First-principles data

## In5As4Sb (space group R3m, No. 160), -1.5% strain applied along the [11-20] axis
GGA-PBEsol results
volume: 29.3 Å³ per atom

## Cd2TaAlB8 (space group P6/mmm, No. 191)
AM05 results
energy of formation: 0.02 eV per atom

## AlN (space group F-43m, No. 216), -3% (001) biaxial strain
r²SCAN results
volume: 10.1 Å³ per atom
experimental value: unstrained AlN (P63mc): volume 10.43 Å³/atom (diffraction)

## C54 TiGe2 (space group Fddd, No. 70), +0.5% (001) biaxial strain
HSE results
density of states within about 0.2 eV of the Fermi level: 0.269 states/eV per atom
energy relative to the unstrained cell: 0.388 meV/atom
mean in-plane stress, positive in tension: 0.948 GPa